Computed values

- Be₂ZnTe₃ (Imm2): r2SCAN+rVV10 mean atomic volume 24.2 A^3/atom
- YSc3V2B12 (P6/mmm): r2SCAN mean atomic volume 9.5 A^3/atom
- Hg₃TeO₆ (Ia3̄d): r2SCAN+rVV10 mean atomic volume 15.3 A^3/atom; vs measured: volume 15.01 Å³/atom (diffraction)
- AlGaSe₃ (Pnma): r2SCAN+rVV10 mean atomic volume 23.9 A^3/atom
- Bi₇TaH₂ (P3̄): r2SCAN mean atomic volume 28.2 A^3/atom
- Y2Mo2O7 (I41/a): r2SCAN+U mean atomic volume 12.4 A^3/atom; vs measured: Y2Mo2O7 (Fd-3m): volume 12.17 Å³/atom (diffraction)
- Zn2SiO4 (Fddd): r2SCAN mean atomic volume 10.6 A^3/atom; vs measured: Zn2SiO4 (R-3): volume 12.46 Å³/atom (diffraction)
- Y4ZrN5 (I4/m): r2SCAN+rVV10 mean atomic volume 13.9 A^3/atom
- AlLiSb₄O₈ (P4̄b2): r2SCAN mean atomic volume 14.5 A^3/atom
- Rh₃Mg₂Sb (R3̄m): PBEsol mean atomic volume 17.1 A^3/atom
- Mg₅Bi₄Y₁₅AsSe₁₅ (R3̄m): r2SCAN+rVV10 mean atomic volume 25.2 A^3/atom
- NaSc(TeO3)2 (R3): HSE06+D3 mean atomic volume 15.3 A^3/atom